| compound | symmetry | case | method | result | measured |
|---|---|---|---|---|---|
| fcc Cu | - | pressurized to 3 GPa | GFN1-xTB (tight binding) | volume 13.5 Å3/atom | Cu (Fm-3m) at ambient pressure: volume = 11.81 Å³/atom (diffraction) |
| WAs$_{2}$ | C2/m | keeping the NbAs$_{2}$ lattice | HSE06 | calculated band-gap energy 0.00 eV | - |